Simulation summary

| formula | space group | case | observed | method | calculated band gap [eV] |
|---|---|---|---|---|---|
| tetragonal La₆MnZnN₂ | #139 | +2.4% equibiaxial strain in (110), other strain components zero | - | HSE06 hybrid DFT | 0.00 |
| orthorhombic elemental nitrogen | #71 | at p = 4.5 GPa | N2 (Pa-3): optical gap = 8.5 eV (film, 6 K, VUV absorption) | PBE0 | 9.14 |
| orthorhombic Ta₂TiMo₉ | #71 | - | - | OFR2 | 0.00 |
| monoclinic InCuSnS₃ | #11 | - | - | HSE06 hybrid DFT | 1.54 |
| orthorhombic MgGeZn₂O₄ | #25 | - | - | r2SCAN-L | 1.81 |
| tetragonal Au₃LiZn₂ | #123 | - | - | HISS | 0.00 |
| tetragonal NbPtSi₂ | #129 | using the NbNiSi₂ cell parameters | - | HSE12s | 0.00 |
| trigonal FrLi₃S₂ | #164 | - | - | HSE06 hybrid DFT | 3.50 |
| triclinic ordered AgAlSeTe₀.₅S₀.₅ | #1 | - | - | r2SCAN meta-GGA | 1.83 |
| hexagonal HfTiNS | #186 | - | - | DFT (PBEsol) | 0.00 |
| post-perovskite magnesium metagermanate | #63 | -2% (010) biaxial strain | unstrained MgGeO3 (Pbca): optical gap = 5.68 eV (polycrystal, 295 K, diffuse reflectance) | HSE06 hybrid DFT | 5.12 |
| trigonal LiTlZrF₆ | #149 | - | - | HSE06 hybrid DFT | 6.82 |
| rhombohedral ordered Hg₀.₂₅Cd₀.₇₅S | #160 | - | - | DFT (PBEsol) | 0.44 |
| hexagonal Hf₂GaN | #194 | - | - | AM05 | 0.00 |
| hexagonal HfZrCSe | #187 | - | - | HSE06 hybrid DFT | 0.00 |
| orthorhombic Mg₂ZnO₃ | #71 | - | - | LMBJ | 4.87 |
| monoclinic ordered NaAlS₀.₅Te₀.₅Se | #5 | - | - | DD-r2SCANH | 4.45 |
| Cs2Na2SeTe | P4mm | - | - | HSE06 hybrid DFT | 2.82 |
| tetragonal silver iron oxide | #122 | - | AgFeO2 (3-layer polytype, R-3m): optical gap = 1.82 eV (powder, diffuse reflectance) | PBEsol+SOC | 0.27 |
| trigonal GaB₂P₃ | #156 | at p = 4 GPa | - | r2SCAN meta-GGA | 0.17 |
| cubic HfCu₃S₄ | #215 | using the HfAg₃S₄ cell parameters | - | mBEEF | 0.00 |
| monoclinic ordered MgS₀.₆Se₀.₄ | #8 | +2.4% (001) biaxial strain | - | DD-PBE0 | 4.51 |
| triclinic AuSbS₂ | #2 | - | - | GW (G0W0@HSE06) | 1.60 |
| triclinic Ta₂AgCl₁₂ | #2 | - | - | rVV10 | 0.00 |
| rhombohedral Mg₂LaNbO₆ | #146 | - | - | optB86b-vdW | 3.59 |
| tetragonal Hf₄IrAu | #123 | +1% [001] uniaxial strain | - | r2SCAN-L | 0.00 |
| monoclinic NaAgCd₄Ga₂Se₈ | #6 | - | - | HSE06 hybrid DFT | 1.73 |
| Hf2V2C3N | Pmmm | - | - | r2SCAN meta-GGA | 0.00 |
| hexagonal Ni₃Sn | #194 | - | band gap = 0 eV (a metal, no gap) | PBEsol+SOC | 0.00 |
| tetragonal LiPd₅As | #123 | - | - | DFT-LDA | 0.00 |
| hexagonal barium difluoride | #189 | - | BaF2 (Fm-3m): band gap = 10.5 eV | DFT (PBEsol) | 6.36 |
| monoclinic Li₂MgSnSe₄ | #10 | - | Li2MgSnSe4 (orthorhombic diamond-like, Pmn21): band gap = 2.62 eV (powder, 300 K, UV-vis-NIR diffuse reflectance) | DFT-LDA | 0.00 |